{"compound": "FeMnAg2F7", "space_group": "Imma, orthorhombic", "method": "PBE+U", "lattice parameter a [Å]": 7.613, "lattice parameter b [Å]": 10.77, "c-axis lattice parameter [Å]": 7.862, "lab value": "a = 7.49, b = 10.612, c = 7.731 Å (powder, on the paper's own axes)"}
{"compound": "AlSc2As3", "space_group": "P-6m2, hexagonal", "method": "GGA-PBEsol", "lattice parameter a [Å]": 3.781, "c-axis lattice parameter [Å]": 9.557, "density [g/cm3]": 4.794, "mean nearest-neighbor separation [Å]": 2.693}
{"compound": "Cu3GaN", "space_group": "Pm-3m", "system": "at 2.5 GPa", "method": "r2SCAN meta-GGA", "lattice parameter a [Å]": 3.915, "density [g/cm3]": 7.595, "mean nearest-neighbor separation [Å]": 2.119, "min. N–1NN distance [Å]": 1.957, "largest N–ligand distance in the first coordination shell [Å]": 1.957, "relative volume change [%]": -1.778}
{"compound": "SbBN2", "space_group": "Pmmn, orthorhombic", "system": "pressurized to 1.5 GPa", "method": "rev-vdW-DF2", "lattice parameter a [Å]": 2.710, "lattice parameter b [Å]": 4.723, "c-axis lattice parameter [Å]": 7.143, "density [g/cm3]": 5.833, "mean nearest-neighbor separation [Å]": 1.637, "min. B–1NN distance [Å]": 1.470}
{"compound": "tetradymite-type Sb2SeTe2", "space_group": "R-3m, rhombohedral", "system": "+2% biaxial strain parallel to (0001)", "method": "PBE+D3(BJ)", "lattice parameter a [Å]": 4.272, "c-axis lattice parameter [Å]": 28.66, "density [g/cm3]": 6.353, "mean nearest-neighbor separation [Å]": 3.006, "min. Se–1NN distance [Å]": 3.012, "largest Se–ligand distance in the first coordination shell [Å]": 3.012, "lab value": "unstrained Sb2SeTe2 (R-3m): a = 4.188, c = 29.937 Å (302 K, diffraction)"}
{"compound": "TiSi (titanium monosilicide)", "space_group": "Cmmm, orthorhombic", "method": "GGA-PBE", "lattice parameter a [Å]": 3.639, "lattice parameter b [Å]": 4.214, "c-axis lattice parameter [Å]": 3.813, "density [g/cm3]": 4.314, "mean nearest-neighbor separation [Å]": 2.635, "min. Si–1NN distance [Å]": 2.635, "lab value": "TiSi (Pnma): density = 4.21 g/cm³ (X-ray)"}
{"compound": "Ga2CS", "space_group": "R3m, rhombohedral", "system": "[0001] axis strained uniaxially by +2%", "method": "GGA-PBE", "lattice parameter a [Å]": 3.505, "c-axis lattice parameter [Å]": 19.02, "density [g/cm3]": 4.519, "mean nearest-neighbor separation [Å]": 2.090, "min. Ga–1NN distance [Å]": 1.978, "largest Ga–ligand distance in the first coordination shell [Å]": 2.052}
{"compound": "antiperovskite Mn3ZnC", "space_group": "Pm-3m", "system": "no spin", "method": "GGA-PBE", "lattice parameter a [Å]": 3.782, "density [g/cm3]": 7.432, "mean nearest-neighbor separation [Å]": 2.048, "lab value": "Mn3ZnC (perovskite, Pm-3m): a = 3.92 Å"}